Calculations on Ca$_2$BiTaO$_6$ (Pmm2, orthorhombic) with PBE0@PBE yield a theoretical E$_g$ (direct) of 3.885 eV.
Calculations on Cu2Se (Pn-3m) with r²SCAN yield a volume per atom of 23.1 A^3/atom. In the lab, Cu2Se (F-43m) shows a volume of 16.60 Å³/atom (diffraction).
With GFN1-xTB (tight binding), we obtain for Ga$_3$AlO$_6$ (R3, rhombohedral) ((0001) biaxial strain, ε = -0.8%) a volume per atom of 10.2 A^3/atom.
With SCAN, we obtain for W$_2$Mo (Fmmm, orthorhombic) ([010] axis strained uniaxially by +1.5%) a N(E) within ~0.2 eV of E$_F$ of 0.456 states/eV per atom and a mean magnitude of the group velocity on the Fermi surface of 7.996 10⁵ m/s.
Calculations on ScB$_7$P$_8$ (Pmm2, orthorhombic) with rev-vdW-DF2 yield an E$_f$ of 0.11 eV/atom.
Calculations on Ga$_2$Se$_2$Te (R3m, rhombohedral) with LDA (remark: without LO-TO splitting) yield an ω$_{max}$(Γ) of 234 cm^-1.
Calculations on W$_3$Ge$_2$Si$_4$ (Cm, monoclinic) ((100) biaxial strain, ε = +0.75%) with PET-OMat-S (machine-learned potential) yield a volume per atom of 14.4 A^3/atom.
With MACE-MPA-0 (machine-learned potential), we obtain for Fe$_5$Co$_4$Ni (R-3m, rhombohedral) (+2.25% biaxial strain in (0001), no Poisson relaxation) a strain energy per atom of 17.30 meV atom⁻¹ and a mean in-plane stress σ$_∥$ (positive = tensile) of 10.06 GPa.
With PET-OMat-S (machine-learned potential), we obtain for TiCoCuAg (P4mm, tetragonal) (remark: without LO-TO splitting) an ω$_{max}$(Γ) of 250 cm^-1.
Calculations on Dy2CdFe2Sn3 (Cmcm) with PBE yield an E$_f$ of -0.24 eV/atom.
Calculations on In$_3$P$_2$As (P3m1, trigonal) with PBE (remark: doubtful) yield a stiffness matrix element C44 of 24.76 GPa, a Voigt-Reuss-Hill Poisson ratio ν$_{VRH}$ of 0.280, a calculated Vickers hardness (empirical relation) of 4.117 GPa, a polycrystalline longitudinal sound velocity of 4.292 km/s, a v$_t$ (polycrystal) of 2.372 km/s and an elastic Debye temperature θ$_D$ of 260.7 K.
With r²SCAN, we obtain for NaCrO2 (C2/m) a min. Cr–1NN distance of 2.016 Å and a maximum first-shell Cr–neighbour separation r$_{max}$ of 2.017 Å.
Calculations on Al$_2$GaP$_2$As (P3m1, trigonal) with HSE06+D3(BJ) yield a theoretical VBM–CBM gap of 1.90 eV.
With r²SCAN, we obtain for elpasolite Cs$_2$LiLaCl$_6$ (+1.5% [001]/[110] shear strain) a frequency of the lowest Γ-point optical mode (negative values denote imaginary frequencies) of 23.74 cm^-1, an average electronic part of the relative permittivity of 2.777 and an orientationally averaged refractive index in the long-wavelength limit of 1.666.
Calculations on SnGeSTe (R3m, rhombohedral) with PBEsol yield a frequency of the lowest Γ-point optical mode (negative values denote imaginary frequencies) of 71.34 cm^-1.
With PBEsol, we obtain for cubic perovskite CaHfO$_3$ (at 6 gigapascals) (remark: doubtful) a direction-averaged hole mass m$_h$ (harmonic mean) of 1.196 m_e.